Crystal  Space group  System  Theory  Calculated band gap [eV]  experimental value
cubic GaAl3P4  P-43m, cubic  -  PBE0  2.97  -
orthorhombic ZnMg4O5  Immm, orthorhombic  -  DFT (PBEsol)  3.20  -
ferroelectric NbLiO3  -  -  GW (G0W0 from PBE)  5.01  optical gap = 3.8 eV (single crystal, approximate, absorption edge at 330 nm)
1T-HfSe2  -  2D sheet, N = 4 layers  LDA (VWN)  0.39  bulk HfSe2 (CdI2 type, P-3m1): band gap = 1.13 eV (indirect, optical absorption)
monoclinic BiSbSeTe2  P2/m, monoclinic  2D sheet, N = 2 layers  HSE06 hybrid DFT  0.83  -
monoclinic Ge2SSe  P21/m, monoclinic  -  rVV10  1.04  Ge2SSe (alloy, Pnma): band gap = 1.38 eV (polarised absorption and photoreflectance)
triclinic ZnMgGeSiN4  P1, triclinic  -  DFT (PBEsol)  2.95  -
tetragonal AuBr  P42/ncm, tetragonal  2D sheet, layer count 1  MS2  2.15  -